DFT results

Formula  Space group  Case  Theory  Remark  Result  experiment
ordered Ge0.625Sn0.375  No. 160  -  optB88-vdW  -  density of states within about 0.2 eV of the Fermi energy 0.101 states/eV per atom  -
In3Al4P7  No. 160  -  PBEsol  -  lowest zone-centre optic mode frequency (negative when imaginary) 36.72 cm⁻¹; relative permittivity ε_r (electronic contribution, averaged over directions) 9.297; directionally averaged long-wavelength refractive index 3.049  -
LaMnSi  P4/nmm  -  HSE06  -  magnetic moment per atom 1.3 Bohr magnetons per atom  saturation moment per atom 0.08 μB (PbFCl type)
In4HfO8  No. 12  -  LDA  -  volume per atom 14 Å3/atom  -
YScSn  P4/nmm  -  HSE06  -  formation energy -0.8 eV per atom  -
Zn2SnO4 (zinc orthostannate)  No. 65  -  HSE06  without LO-TO splitting  top zone-centre optical mode 676 cm⁻¹  Zn2SnO4 (inverse spinel, Fd-3m): highest zone-centre phonon 667 cm⁻¹ (ceramic, 300 K, Raman spectroscopy)
MgAgSn2  No. 123  -  HSE06  doubtful: it includes the strain energy of another functional's geometry  formation energy 0.0 eV per atom  -
LiBrF4  I-4  -  r2SCAN+D3(BJ)-ATM  -  relative permittivity ε_r (electronic contribution, averaged over directions) 2.331; directionally averaged long-wavelength refractive index 1.527; n_e − n_o -0.273  -
AgCuTlInS4  I-4  -  LDA  without LO-TO splitting  top zone-centre optical mode 325 cm⁻¹  -
B3N2P  Imm2  -1.5% biaxial strain in the (100) plane, other dimensions held  WC  -  calculated band gap 0.7 eV  -
BeZnPb2Sb2As2  No. 1  -  LDA  -  density of states within about 0.4 eV of the Fermi energy 0.174 states/eV per atom  -
YAgNiGe2  I-4m2  -  HSE03  -  calculated band gap 0.0 eV  -